Calculated properties

HSE gives Sr5Nb4O15 (space group P-3c1) a computed least direct gap of 4.42 eV and a computed band gap with spin-orbit coupling of 4.38 eV. Experiment gives it an optical gap of 4.04 eV (at an unstated temperature, from the onset of diffuse reflectance, on a powder).